DFT results

crystal  space group  case  experiment  theory  remark  result
Rb2BaZn2S4  P1, no. 1  -  -  PET-MAD-S 1.6 (machine-learned potential)  -  S-wave velocity of the polycrystalline material 2.101 km s⁻¹; θD from the mean sound velocity 226.3 K
BaGd2S3  C2/m, no. 12  -  -  GGA-PBEsol  -  net spin moment 0.0 μ_B/atom
alpha-Li3N  -  +2% (0001) biaxial strain, out-of-plane dimension fixed  -  GGA-PBEsol  doubtful: two programs disagree under PBEsol  lowest zone-center optical phonon frequency (negative if imaginary) -36.61 1/cm
Ga6NP4As  P3m1, no. 156  -  -  BEEF-vdW  -  bulk modulus B0 76 GPa
CrInO4  P-3m1, no. 164  -  -  r²SCAN  -  reciprocal of the direction-averaged inverse hole effective mass 1.519 m_e
C10H22MgN4O16P4  P-1, no. 2  under 4 GPa  -  r2SCANh  -  calculated smallest valence-to-conduction band gap at the same k-point 5.423 eV
GaS  R-3m, no. 166  uniaxial strain ε = +2.4% along [11-20]  unstrained GaS (P63/mmc): volume = 21.57 Å³/atom (diffraction)  PET-OMAD-S+D3(BJ) (machine-learned potential)  -  volume per atom 21 Å^3/atom
Cr5B3  I4/mcm, no. 140  under biaxial strain of -1.5% in the (001) plane  unstrained Cr5B3 (I4/mcm): volume = 9.18 Å³/atom (diffraction)  HISS  -  volume per atom 9 Å^3/atom
C7H5BrO2  P21, no. 4  -  -  HSE06+D3(BJ)  doubtful  reciprocal of the direction-averaged inverse hole effective mass 2.389 m_e
Nb6GaPb  Pm-3, no. 200  -  -  r²SCAN  -  volume per atom 18 Å^3/atom
Ag2HfSO6  R3, no. 146  -  -  HSE  -  calculated band gap 2.4 eV
Li2SrGeS3Se  Cm, no. 8  -  -  SCAN  doubtful: it includes the strain energy of another functional's geometry  formation energy per atom -1.4 eV/atom
SeS  P1, no. 1  +3% (001) biaxial strain, out-of-plane dimension fixed  -  HSE06+D3  -  CBM effective mass 0.85 m_e
La2FeAlO6  C2/m, no. 12  -  -  r²SCAN  -  formation energy per atom -3.2 eV/atom
K2NiH4  I4/mmm, no. 139  at the lattice parameters of Rb2NiH4  -  GGA-PBEsol  -  C33 25.72 GPa; C44 4.55 GPa; Voigt-Reuss-Hill Poisson ratio ν_VRH 0.208; polycrystalline longitudinal sound velocity 3.223 km s⁻¹; S-wave velocity of the polycrystalline material 1.957 km s⁻¹; θD from the mean sound velocity 240.3 K
C12H10Br2ZnN2O4  P-1, no. 2  -  -  r2SCAN+D3(BJ)  -  volume per atom 11 Å^3/atom
C10H24Cu2N4O8  P-1, no. 2  -  -  MVS  not the ground state; doubtful  reciprocal of the direction-averaged inverse hole effective mass 4.019 m_e
RuGe  C2/m, no. 12  uniaxial strain ε = -1% along [001]  -  GGA-PBEsol  -  volume per atom 15 Å^3/atom
Nb7Ni  R-3m  -  -  SevenNet-l3i5 (machine-learned potential)  -  volume per atom 18 Å^3/atom
LiP2VS6  P2/c  -  -  r2SCAN+D3(BJ)  not the ground state  density 2.666 g/cc; average nearest-neighbor distance 2.111 Å; unit-cell parameter a 6.663 Å; b lattice parameter 10.42 Å; lattice constant c 5.829 Å; conventional unit-cell parameter β 106.1 °
TiMnFePt  Pmmm, no. 47  -  -  r2SCAN-L  -  average DOS within approximately ±0.2 eV of the Fermi level 0.614 states/eV per atom; average vF 2.906 10⁵ m/s; spin polarization P close to the Fermi level -39.26 %; maximum local spin moment 3.251 Bohr magnetons
AgC2N3  Pnma, no. 62  under biaxial strain of +3% in the (001) plane  -  GGA-PBEsol  doubtful  reciprocal of the direction-averaged inverse hole effective mass 1.153 m_e
Mn2Cu3  I4/mmm, no. 139  -  -  GGA-PBEsol  not the ground state  formation energy per atom 0.2 eV/atom
Hf2NiCu3AlGa  P3m1, no. 156  under biaxial strain of +0.75% in the (0001) plane  -  r²SCAN  -  out-of-plane strain ε⊥ for the (0001) orientation -0.457 %